First-principles data

compound; symmetry; system; lab value; theory; remark; result
Ge2TeSe; Pmc21; -1.2% uniaxial strain along [100]; -; rev-vdW-DF2; -; "a 4.032 Å; cell parameter along the b axis 4.470 Å; c 11.54 Å; density 5.617 g/cc; mean nearest-neighbour distance 2.634 Å; shortest Te–neighbor distance in the first coordination shell 2.783 Å"
lithium hydrosulfide; Pmc21; uniaxial strain ε = -1% along [010]; -; PBEsol; -; "lowest q = 0 optical phonon frequency ν_opt (minus sign if imaginary) 40.70 cm^-1; mean electronic dielectric constant ε_∞ 3.302; static refractive index n(0) averaged over directions 1.817"
wurtzite mercury sulfide; P63mc; -; HgS (F-43m): volume 25.05 Å³/atom (diffraction); r2SCAN; -; V/N 26.4 Å^3/atom
V3WS8; Imm2; -; -; LDA; doubtful: it includes the strain energy of another functional's geometry; E_form -1.12 eV per atom
BaTiO2S; Pmm2; -; -; PBEsol; -; "a 3.708 Å; cell parameter along the b axis 4.769 Å; c 4.888 Å; density 4.789 g/cc; mean nearest-neighbour distance 2.165 Å; shortest Ba–neighbor distance in the first coordination shell 3.009 Å"
Ba4VRuO8; P4/mmm; -; -; PBE+U; -; V/N 15.5 Å^3/atom
Li2PbSb2O7; I4/mmm; -; -; MACE-MPA-0 (machine-learned potential); -; lowest q = 0 optical phonon frequency ν_opt (minus sign if imaginary) 17.40 cm^-1
MnFe2Ni2; I4mm; -; -; PBE; -; V/N 10.8 Å^3/atom
BaCaTi2O6; P4/mmm; -2.4% (110) biaxial strain; -; PBE; -; (110) out-of-plane strain 1.500 %
KNa2CuO2; I4mm; -; -; r2SCAN; -; compression modulus 44 GPa
KAg2NbS4; I-42m; -; -; PET-OMAD-S (machine-learned potential); "doubtful: it relaxed to a cell whose proportions differ from the given one's by over 8%; without LO-TO splitting"; ω_max(Γ) 411 cm^-1
cesium sodium yttrium chloride; Fm-3m; -; -; PBEsol; doubtful; harmonic average of the effective mass of holes over crystal directions 1.906 m0
Be4CuZn; F-43m; -; -; PET-OMat-S (machine-learned potential); -; E_form -0.09 eV per atom
ordered NiGe0.25Si0.75; R3; -; -; PET-OMat-S (machine-learned potential); -; compression modulus 163 GPa
HfNbN2; P-6m2; -; -; MACE-MPA-0 (machine-learned potential); -; compression modulus 313 GPa
CdCoO3; P4/mmm; pressure: 2 GPa; -; PBEsol; -; V/N 10.1 Å^3/atom
TiNiAl; Amm2; ε = +3% along [010], all other strain components zero; -; LDA; -; "N(E) within ~0.4 eV of E_F 1.022 states/eV per atom; near-E_F spin polarization 5.26 %; maximum site-projected spin moment 0.370 μB; E(ε) − E(0) 9.637 meV atom⁻¹; longitudinal stress in uniaxial tension (+) or compression (−) 7.776 GPa"
InB3N4; Imm2; at 3 GPa; -; LDA; -; N(E) within ~0.2 eV of E_F 0.087 states/eV per atom
Ni2AgSn; Fm-3m; biaxially strained by +3.6% in the (110) plane, cell otherwise fixed; -; LDA; -; "N(E) within ~0.2 eV of E_F 0.618 states/eV per atom; avg. Fermi velocity v_F 5.701 10⁵ m/s"
GeBi3SbSe7; P3m1; -; -; HSE06@PBE; doubtful: the step to a band edge, which was taken from another method's bands, may not hold here; theoretical min. direct gap 0.437 eV
GeSi5C5Sn; Pm; -; -; PBEsol; -; E_form 0.23 eV per atom
sodium scandium tetrafluoride; R-3m; -; NaScF4 (hexagonal): refractive index 1.431 (at 589 nm, in the basal plane); PBE; -; "lowest q = 0 optical phonon frequency ν_opt (minus sign if imaginary) 112.5 cm^-1; mean electronic dielectric constant ε_∞ 2.366; static refractive index n(0) averaged over directions 1.538; n_e − n_o -0.004"
ordered Ta0.5Nb0.5Cr2; F-43m; -; -; r2SCAN; doubtful: it includes the strain energy of another functional's geometry; E_form 0.12 eV per atom
Co4Pt3Pd; Pmmm; at 8 GPa; -; PET-OMat-S (machine-learned potential); -; V/N 12.5 Å^3/atom